DFT results

monoclinic BaBiO3 [C2/m]; MACE-MPA-0 (machine-learned potential); energy relative to the Fm-3m phase -20.86 meV per atom
Mg4As2Se [#187]; rVV10; average electron effective mass 0.11 m_0
Ta2AsP [Imm2], +1.5% uniaxial strain along [100]; PET-MAD-S 1.6 (machine-learned potential); cell volume per atom 17 Å3/atom
ordered In0.5Ga1.5O3 [#148], R-3 chemical order, 50% hetero-pairs; GFN1-xTB (tight binding); cell volume per atom 11 Å3/atom
CdZn2O3 [#119], biaxially strained by +0.75% in the (001) plane; PBE; computed direct band gap 0.202 eV
MgNiH2 [#123], biaxially strained by +3% in the (001) plane, cell otherwise fixed; PBE (remark: doubtful); elastic strain energy 13.20 meV per atom
AgPd2FeO4 [#12]; PBEsol; lattice constant a 11.99 angstrom; cell parameter along the b axis 2.808 angstrom; c-axis lattice parameter 5.973 angstrom; density 7.402 g/cm³; mean NN distance 1.938 angstrom; interaxial angle β in the conventional cell 100.6 degrees
SnPt2S6, sheet; PBEsol; conduction band minimum below the vacuum level 4.4 eV
YInN2 [#156]; HSE06; computed direct band gap 1.825 eV
CsRbMnCl4 [I4mm], no spin; PBEsol; computed bandgap 0.0 eV
α-Zr [P63/mmc], -3.6% biaxial strain in the (0001) plane; LDA; lowest ω_opt(Γ) (< 0 if imaginary) 27.06 cm-1
beta-W-type Nb3In; RPBE; computed bandgap 0.0 eV [lab value: band gap = 0 eV (a metal, no gap)]
Li12Mn4SO11 [Amm2], +2% biaxial strain in the (010) plane; PET-OMat-S (machine-learned potential) (remark: not the ground state); cell volume per atom 11 Å3/atom
Fe7Ir [#187], under an applied pressure of 4 GPa; r2SCAN; average DOS within approximately ±0.2 eV of the Fermi level 1.149 states/eV per atom
Ca3Zr3Sn2C2 [#115]; PET-MAD-S 1.6 (machine-learned potential); enthalpy of formation -0.5 eV per atom
Ag2In [P63/mmc]; PBE; cell volume per atom 20 Å3/atom